Simulation summary

HSE06 hybrid DFT run on Al3In2ScN6 in Cm, neutral aluminum antisite on the indium site (Al_In) (site 1 of 2), 36-atom cell finished: calculated largest spacing between adjacent energy levels near the Fermi level = 3.074 eV, calculated ε(lowest unoccupied) − ε(highest occupied) = 3.074 eV
DD-RSH-CAM run on HfZr2S4Se2 in P3m1, V substituting for Hf, 1 in 4 (remark: doubtful: the moment doesn't fit the electron count, so bands are partly filled on this k-mesh) finished: calculated largest spacing between adjacent energy levels near the Fermi level = 0.919 eV, calculated ε(lowest unoccupied) − ε(highest occupied) = 0.000 eV, total spin magnetic moment of the cell = 2 μ_B, largest local magnetic moment (spin contribution) = 1.881 μ_B
r2SCAN meta-GGA run on Zn4CdSe2Te3 in Cm, antimony dopant on a tellurium site (Sb_Te) (site 1 of 3), 16.7% Sb finished: calculated largest spacing between adjacent energy levels near the Fermi level = 0.943 eV, calculated ε(lowest unoccupied) − ε(highest occupied) = 0.000 eV
DFT (PBEsol) run on thortveitite-type Sc2Ge2O7 in C2/m, hafnium dopant on a scandium site (Hf_Sc), 1 in 6 finished: calculated largest spacing between adjacent energy levels near the Fermi level = 4.048 eV, calculated ε(lowest unoccupied) − ε(highest occupied) = 0.000 eV
HSE06+D3(BJ) run on orthorhombic CuGeO3 in Pmma, Mg substituting for Cu, 12.5% Mg (remark: not the ground state) finished: calculated largest spacing between adjacent energy levels near the Fermi level = 3.467 eV, calculated ε(lowest unoccupied) − ε(highest occupied) = 3.467 eV, total spin magnetic moment of the cell = 7 μ_B, largest local magnetic moment (spin contribution) = 0.779 μ_B; vs experimental value: undoped CuGeO3 (orthorhombic chain germanate, Pmma): band gap = 3.5 eV (optical absorption)
HSE06+D3(BJ) run on ZrTeSe4 in P2/m, hafnium dopant on a zirconium site (Hf_Zr), 1 in 4 finished: calculated largest spacing between adjacent energy levels near the Fermi level = 1.173 eV, calculated ε(lowest unoccupied) − ε(highest occupied) = 1.173 eV
MS-B86bl run on Cu2ZnSnSe4 in I-42m, Ca substituting for Sn, 1 in 4 finished: calculated largest spacing between adjacent energy levels near the Fermi level = 0.289 eV, calculated ε(lowest unoccupied) − ε(highest occupied) = 0.000 eV; vs experimental value: undoped Cu2ZnSnSe4 (I-4): band gap = 1.0 eV
HSE06 hybrid DFT run on Ge2Sb4STe7 in Pm, neutral Ge-on-Te antisite (site 6 of 7), 28-atom cell finished: calculated largest spacing between adjacent energy levels near the Fermi level = 0.444 eV, calculated ε(lowest unoccupied) − ε(highest occupied) = 0.000 eV